AuSn2Sb (R-3m) by hybrid DFT (HSE06) -> volume per atom 25.8 A^3/atom
Pb5GeTe6 (C2/m) by SCAN+rVV10 -> volume per atom 32.5 A^3/atom
PbAg2SiS3Se (P1) by HISS -> volume per atom 23.6 A^3/atom
CaMgSi2Al (I-4m2) by MACE-MPA-0 (machine-learned potential) -> volume per atom 20.0 A^3/atom
Hf2AlN MAX phase by DFT-LDA -> volume per atom 15.1 A^3/atom
Cs2AuAs (Cmcm) by AM05 -> volume per atom 36.7 A^3/atom
Sr2LuBiO6 (C2/m) by AM05 -> volume per atom 14.8 A^3/atom
In2TaNbO8 (P2), -1.5% biaxial strain in the (010) plane by DFT (PBEsol) -> volume per atom 11.9 A^3/atom
ScYAuAg (F-43m) by PET-OMAD-S (machine-learned potential) -> volume per atom 20.8 A^3/atom
Sc2NiAs (Amm2), -3% biaxial strain parallel to (001) by DFT (PBEsol) -> volume per atom 16.5 A^3/atom
ZnGeTeO6 (P312) by DFT (r2SCAN) -> volume per atom 10.8 A^3/atom
CoAl3 (Cmcm) by rMS-RPBEl -> volume per atom 13.8 A^3/atom
Ta2ZrV2N5 (P3m1) by hybrid DFT (HSE06) -> volume per atom 10.0 A^3/atom
La2TaNb3Ir4 (C222) by HSEsol+SOC -> volume per atom 20.6 A^3/atom
BaRuRhP2 (I-4m2) by DFT (r2SCAN) -> volume per atom 19.9 A^3/atom
Pt2PdSn (P4/mmm) by r²SCAN+SOC -> volume per atom 16.2 A^3/atom
Rb2LiAgThO4 (Cm) by hybrid DFT (HSE06) -> volume per atom 17.9 A^3/atom
TaNb3PN3 (Cm) by DFT (PBEsol) -> volume per atom 11.9 A^3/atom
La4Se5S (Pm) by hybrid DFT (HSE06) -> volume per atom 29.9 A^3/atom
Ge3C (R-3m) by HISS -> volume per atom 16.8 A^3/atom
PtNiCuRu (Pmmm) by DFT-LDA -> volume per atom 12.4 A^3/atom
indium gallium zinc oxide (R3m), +1% biaxial strain parallel to (10-10) by DFT-LDA -> volume per atom 11.5 A^3/atom
anatase titanium(IV) oxide (I41/amd) by HSE06+D3(BJ) -> volume per atom 11.1 A^3/atom [expt.: volume = 11.36 Å³/atom (diffraction)]
Co2RhNi3Mg6 (Immm), +2% biaxial strain parallel to (001) by TM -> volume per atom 14.0 A^3/atom